Simulation summary

Task: estimate the MACE-MPA-0+D3(BJ) (machine-learned potential) result for Y<sub>3</sub>LaO<sub>4</sub>I<sub>4</sub> (I4mm, tetragonal).
Answer: bulk elastic modulus 31 GPa

Task: estimate the GLLB-SC result for ordered GaTe<sub>0.25</sub>Se<sub>0.5</sub>S<sub>0.25</sub> (P2/m, monoclinic).
Answer: directionally averaged hole effective mass (harmonic mean) 0.292 m_e

Q: What does LDA give for Pt8GeSi3 (Pm)?
A: The cell volume per atom is 14.5 A^3/atom.

Q: What does optB86b-vdW give for a (100) film of TaGa2Al (about 8 Å thick, with Tl for the outermost Al)?
A: The DOS near E<sub>F</sub> (about ±0.2 eV) is 0.575 states/eV per atom.

Task: estimate the RPBE result for a substitutional Se impurity at the P site (next to 6 Os and 3 Zr) in OsZrP (P31m, trigonal) (substitution level 1/9) (remark: doubtful: the average over energy may be far from the value at the Fermi level itself, and can even change the other way).
Answer: DOS near E<sub>F</sub> (about ±0.4 eV) 0.456 states/eV per atom

Task: estimate the HSE06 result for a sheet of MnPS<sub>3</sub> (C2/m, monoclinic) (2 layers thick) (remark: not the ground state).
Answer: net spin moment 1.00 μB per atom

Q: What does LDA give for ordered In<sub>0.5</sub>Ga<sub>0.5</sub>Bi (P-4m2, tetragonal)?
A: The DOS near E<sub>F</sub> (about ±0.4 eV) is 0.345 states/eV per atom.

Measurements on Sb2Se3 (Pnma) find an electron affinity of 4.15 eV.
Task: estimate the PBE+D3 result for a sheet of rhombohedral Sb<sub>2</sub>Se<sub>3</sub> (R-3m, rhombohedral) (1 monolayer).
Answer: electron affinity (EA) 4.77 eV

Q: What does PBE give for a (111)-oriented L12 Pd<sub>3</sub>Lu surface (4.6 Å thick film)?
A: The DOS near E<sub>F</sub> (about ±0.2 eV) is 0.602 states/eV per atom.

Task: estimate the PBEsol result for a (100)-oriented ordered CrP<sub>0.5</sub>As<sub>0.5</sub> surface (Pmn2<sub>1</sub>, orthorhombic) (6.2 Å thick film) (remark: doubtful).
Answer: WF 4.53 eV

Task: estimate the PBE+D3(BJ) result for a sheet of AlBN<sub>2</sub>.
Answer: ionization energy 5.23 eV

Q: What does r²SCAN give for LaTaO4 (Cmc21) (remark: doubtful: it includes the strain energy of another functional's geometry)?
A: The formation energy per atom is -3.56 eV per atom.

Q: What does PBE give for the (100) surface of PbSbO2Br (I4mm) (5.9 Å film)?
A: The ionization energy is 5.24 eV.

Measurements on undoped PbFCl (P4/nmm) find a band gap of 5.2 eV (single crystal, reflection spectroscopy).
Q: What does LDA give for a substitutional In impurity at the Pb site in matlockite PbFCl (12.5% In doping, -1.5% biaxial strain in the (001) plane) (remark: doubtful: it relaxed to a cell whose proportions differ from the given one's by over 8%)?
A: The calculated width of the largest electronic gap close to E<sub>F</sub> is 1.528 eV and the calculated E<sub>gap</sub> (HOMO-LUMO) is 0.157 eV.

Task: estimate the PBEsol result for the (11-20) surface of Al2AsSb (R3m) (4.2 Å film).
Answer: ionization energy 5.40 eV

Task: estimate the PET-MAD-S 1.6 (machine-learned potential) result for a substitutional Ga impurity at the Hg site (site 1 of 2) in In<sub>2</sub>Hg<sub>5</sub>Te<sub>8</sub> (I-4m2, tetragonal) (substitution level 1/10).
Answer: substitution energy -0.57 eV